Computed values

Cd2TlAlCl4 (Cm) was studied in PBEsol, where its ΔHf equals -0.9 eV atom⁻¹.
AsCdCuGe₂P₃ (P1) was studied in HSE06, where its density of states within about 0.2 eV of the Fermi energy equals 0.408 states/eV per atom.
Within r2SCAN, Al₆Fe₅ (Immm) (remark: doubtful: it includes the strain energy of another functional's geometry) is found to have a ΔHf of -0.2 eV atom⁻¹.
ordered W₀.₇₅Mo₀.₂₅O₃ (Pmmm) (-0.8% biaxial strain in the (010) plane) was studied in PET-MAD-S 1.6 (machine-learned potential), where its strain energy per atom equals 2.302 meV/atom and its mean biaxial stress (tension positive) equals -3.366 GPa.
Co₃FeSi₂ (C2/m) (at 5 GPa) was studied in HSE12s, where its density of states within about 0.2 eV of the Fermi energy equals 0.092 states/eV per atom, its spin polarisation near the Fermi level equals 97.14 % and its largest atomic spin magnetic moment equals 3.430 Bohr magnetons.
C16H10ZnN4O2 (P-1) was studied in r2SCAN+D3(BJ), where its V/N equals 10 Å³/atom.
Ba₄SSb₂ (I4/mmm) was studied in PBEsol, where its directionally averaged hole effective mass (harmonic mean) equals 0.533 m₀.
AsFeTi (P6̄2m) was studied in PBEsol, where its V/N equals 13 Å³/atom.
Within PBE0, ordered Cd₀.₂₅Zn₀.₇₅O (P4̄m2) (-0.75% biaxial strain in the (001) plane) is found to have a computed lowest direct bandgap of 2.478 eV and a median optical transition energy of 9.537 eV. In experiments on Cd0.25Zn0.75O (alloy, P63mc), the band gap is 2.46 eV (film, near-band-edge luminescence).
TaGe2 (I4/mmm) was studied in optB86b-vdW, where its density of states within about 0.2 eV of the Fermi energy equals 0.285 states/eV per atom, its average electron speed at the Fermi level equals 7.683 10⁵ m/s and its total-energy difference E − E_P6222 equals 40.26 meV/atom.
Within PBEsol, Mo₂Si (P3̄1m) (+1.5% biaxial strain in the (0001) plane) is found to have a V/N of 17 Å³/atom.
GaGe₄La₄Sn (P4/m) was studied in r2SCAN, where its V/N equals 26 Å³/atom.